With r²SCAN, we obtain for Li2AgNbO4 in Cmcm an incompressibility of 64 GPa.

With r2SCAN+rVV10, we obtain for Cs2PdF4 in C2/m an incompressibility of 25 GPa.

Calculations on YbMgAg in Pnma with PBE yield an incompressibility of 43 GPa.

When TlBiS2 (R-3m) is measured, the bulk modulus is 37.65 GPa (powder, equation of state under pressure). Calculations on TlBiS₂ (thallium bismuth sulfide) in C2/c with r2SCAN+rVV10 yield an incompressibility of 27 GPa.

Calculations on BaSrSn4As4 in P-6m2 (no spin) with r²SCAN yield an incompressibility of 43 GPa.

Calculations on LaNiBi₂ intermetallic in P2₁/m with r²SCAN yield an incompressibility of 63 GPa.

Calculations on Ruddlesden-Popper Sr₃Fe₂O₇ with r²SCAN yield an incompressibility of 139 GPa.

Calculations on TaMnCo₂B₆ (tantalum manganese cobalt boride) in Amm2 (spin polarisation off) with r²SCAN yield an incompressibility of 307 GPa.

With r²SCAN, we obtain for cubic SrVO3 in Pm-3m an incompressibility of 198 GPa.

With r2SCAN+rVV10, we obtain for LiTlSnF6 in P312 an incompressibility of 34 GPa.

With PBE, we obtain for Ti₂OS in P6₃/mmc an incompressibility of 156 GPa.

Calculations on CsUO₃Cl in C2/m with r²SCAN yield an incompressibility of 25 GPa.

Calculations on WN₂ (tungsten nitride) in P6̄m2 with r²SCAN yield an incompressibility of 376 GPa.

With r²SCAN, we obtain for Cu₂Be intermetallic in I4/mcm an incompressibility of 150 GPa.

Experiment gives Cu(OH)Cl (P21/c) a bulk modulus of 49.2 GPa (monoclinic Phase-I, powder, 300 K, high-pressure synchrotron XRD). Calculations on Cu(OH)Cl in P21/c with r2SCAN+rVV10 yield an incompressibility of 52 GPa.

With PBE, we obtain for La₃Ta₂N₆ (lanthanum tantalum nitride) in I4/mmm an incompressibility of 162 GPa.

With r2SCAN+rVV10, we obtain for LiMo2S4F in P3m1 an incompressibility of 55 GPa.

Calculations on NiPd₂Bi₂ intermetallic in P6̄m2 with r²SCAN yield an incompressibility of 112 GPa.

With r²SCAN, we obtain for Ni₃Cd₂In intermetallic in P6/mmm an incompressibility of 110 GPa.

Calculations on ScBeSi (scandium beryllium silicide) in P6̄2m with r²SCAN yield an incompressibility of 104 GPa.

Calculations on Lu₂Hf₂S₃ (lutetium hafnium sulfide) in P3̄m1 (spin polarisation off) with PBE yield an incompressibility of 109 GPa.

With r²SCAN, we obtain for ScCo2Zn in Fm-3m an incompressibility of 105 GPa.

With r²SCAN, we obtain for NiIr₄ intermetallic in I4/m an incompressibility of 338 GPa.

With r2SCAN+rVV10, we obtain for B₉O₁₃Cl in C2 an incompressibility of 42 GPa.

With r²SCAN, we obtain for MoNi₃ intermetallic in Pmmn an incompressibility of 256 GPa.

Calculations on ScAu₄ intermetallic in I4/m with PBE yield an incompressibility of 131 GPa.

Calculations on PtCuSi in Pnma with r²SCAN yield an incompressibility of 154 GPa.

Calculations on Pd₂AgCd intermetallic in I4/mmm with r²SCAN yield an incompressibility of 133 GPa.

With r²SCAN, we obtain for TiCrGe (titanium chromium germanide) in I4/mmm an incompressibility of 122 GPa.

Calculations on KAl(CO₃)₂ in R3̄c with r²SCAN yield an incompressibility of 69 GPa.

Calculations on NiAs-type TiAs with r²SCAN yield an incompressibility of 125 GPa.

Experimentally, AlPO4 (Cmcm) has a bulk modulus of 118 GPa. With r2SCAN+rVV10, we obtain for AlPO₄ in Cmcm an incompressibility of 140 GPa.